Computed values

Q: What does DFT-PBEsol give for TiCu2Ga (space group P4/mmm)?
A: The ρ(300 K) is 25 uOhm cm.

Q: What does DFT (r2SCAN) give for ZrV₂B₂ (space group No. 139)?
A: The ρ(300 K) is 12 uOhm cm.

Q: What does DFT (r2SCAN) give for YMgPd6 (space group P4/mmm)?
A: The ρ(300 K) is 18 uOhm cm.

Task: estimate the DFT (r2SCAN) result for La₂CuSiAl₆ (space group No. 99).
Answer: ρ(300 K) 54 uOhm cm

Task: estimate the DFT-PBEsol result for Y₂PdCuAl₄ (space group No. 38).
Answer: ρ(300 K) 27 uOhm cm

Q: What does DFT-PBEsol give for NbTiCN (space group P2/m) (on the lattice of VTiCN)?
A: The ρ(300 K) is 16 uOhm cm.

Task: estimate the DFT-PBEsol result for TaMoRu3Ir3 (space group P-6m2).
Answer: ρ(300 K) 20 uOhm cm

Q: What does DFT (r2SCAN) give for LaAg2Si2 (space group I4/mmm)?
A: The ρ(300 K) is 15 uOhm cm.

Task: estimate the DFT-PBEsol result for SrAgZn₂In (space group No. 44).
Answer: ρ(300 K) 16 uOhm cm

Q: What does DFT-PBEsol give for TiTa₃Si₂ (space group No. 42)?
A: The ρ(300 K) is 32 uOhm cm.

Q: What does DFT-PBEsol give for TiMoIr3Co3 (space group P-4m2)?
A: The ρ(300 K) is 15 uOhm cm.

Task: estimate the DFT-PBEsol result for TaNbCN (space group No. 160).
Answer: ρ(300 K) 21 uOhm cm

Q: What does DFT-PBEsol give for ZrCoSi₂ (space group No. 166)?
A: The ρ(300 K) is 21 uOhm cm.

Q: What does DFT (r2SCAN) give for HfNi₆Al (space group No. 187)?
A: The ρ(300 K) is 32 uOhm cm.

Task: estimate the DFT-PBEsol result for ZrTiNSe (space group No. 160) (constrained to the ZrTiCSe lattice).
Answer: ρ(300 K) 34 uOhm cm

Task: estimate the DFT (r2SCAN) result for La₂CuGa (space group No. 25).
Answer: ρ(300 K) 140 uOhm cm

Q: What does DFT (r2SCAN) give for Nb₅Cu (space group No. 123)?
A: The ρ(300 K) is 28 uOhm cm.

Task: estimate the DFT (r2SCAN) result for Pt2CuAl (space group P4/mmm).
Answer: ρ(300 K) 11 uOhm cm

Q: What does DFT-PBEsol give for BaCuInSn (space group No. 160)?
A: The ρ(300 K) is 40 uOhm cm.

Task: estimate the DFT-PBEsol result for MgAlB₄ (space group No. 71).
Answer: ρ(300 K) 4 uOhm cm

Task: estimate the DFT (r2SCAN) result for WRu₃ (space group No. 59).
Answer: ρ(300 K) 27 uOhm cm

Q: What does DFT (r2SCAN) give for ZrSi2 (space group Cmcm)?
A: The ρ(300 K) is 17 uOhm cm.
In experiments on it, the resistivity is 35 μΩ cm (295 K).

Q: What does DFT-PBEsol give for ScPt₂Ga (space group No. 119)?
A: The ρ(300 K) is 18 uOhm cm.

Q: What does DFT (r2SCAN) give for CrSi2-type TaGe₂?
A: The ρ(300 K) is 46 uOhm cm.
In the lab, it shows a resistivity of 70.5 μΩ cm (298 K).